tetragonal Pt4Ru5 (I4/mmm, #139), +1% uniaxial strain along [110] by PBEsol+DMFT → largest lasting moment of a d shell in the paramagnet 0.158 μB, largest instantaneous moment of a d shell 1.597 μB, mass enhancement of the quasiparticles 1.174
trigonal HgCdBeSe3 (P3m1, #156) by M06-2X → calculated band gap 3.73 eV
TaGeW2Si2 (Amm2), on the lattice of HfGeW2Si2 by r²SCAN → mean distance to the nearest neighbour 2.601 Å, mean distance from the Ta site to its 10 nearest neighbours 2.742 Å
monoclinic NbTa3Y4O16 (C2, #5) by HSE06 → calculated smallest direct gap 5.288 eV
monoclinic Ta4HfC3N (Cm, #8) by r²SCAN → reflectance at 589 nm 59.05 %, refractive index at 589 nm 3.292, refractive index at 193 nm 2.135
monoclinic ordered SrTe0.8Se0.2 (C2/m, #12) by PBEsol → energy of formation -1.79 eV/atom
rhombohedral Be2KBO3F2 (R32, #155), started as C2 by r²SCAN → calculated band gap 6.98 eV; vs expt.: optical gap 8.43 eV (UV absorption edge)
trigonal V2WHf2Se10 (P-3m1, #164) by LDA (remark: doubtful; without LO-TO splitting) → top optical phonon 320 cm-1